Simulation summary

GGA-PBE run on HfS2 (hafnium(IV) sulfide) (P42/nmc, No. 137) (remark: without LO-TO splitting) finished: highest phonon wavenumber at q = 0 (without LO–TO splitting) = 381 1/cm; vs measured: HfS2 (1T, P-3m1): highest zone-centre phonon = 337.4 cm⁻¹ (single crystal, 300 K, Raman scattering)
GGA-PBE run on tetragonal CaTiO3 (I4/mcm), +1% biaxial strain in the (001) plane finished: (001) out-of-plane strain = -0.621 %
PET-OMat-S (machine-learned potential) run on Si2CGe (P-4m2, No. 115) (remark: without LO-TO splitting) finished: highest phonon wavenumber at q = 0 (without LO–TO splitting) = 598 1/cm
LDA (VWN) run on ordered Hf0.5Ti0.5 (Cmmm, No. 65) finished: average DOS within approximately ±0.2 eV of the Fermi level = 1.949 states/eV per atom
SCAN run on Ba3ZrTi2O9 (P4mm, No. 99) finished: theoretical lowest direct band-gap energy E_dir = 2.370 eV
revPBE run on ZrTe2 (zirconium(IV) telluride), 2D slab finished: average DOS within approximately ±0.2 eV of the Fermi level = 0.323 states/eV per atom
GGA-PBE run on hcp elemental tin, at 1.5 GPa finished: cell volume per atom = 26.8 Å^3/atom; vs measured: Sn (I41/amd) at ambient pressure: volume = 27.06 Å³/atom (298 K, diffraction)
GFN1-xTB (tight binding) run on ordered NbS0.5Se1.5 (P-6m2, No. 187) (remark: without LO-TO splitting) finished: highest phonon wavenumber at q = 0 (without LO–TO splitting) = 318 1/cm